DFT results

Crystal & Symmetry & Method & Volume [Å³/atom] & expt. \\
\hline
wurtzite InAs & P63mc & PET-OMat-S+D3(BJ) (machine-learned potential) & 28.6 & InAs (F-43m): volume 27.79 Å³/atom (diffraction) \\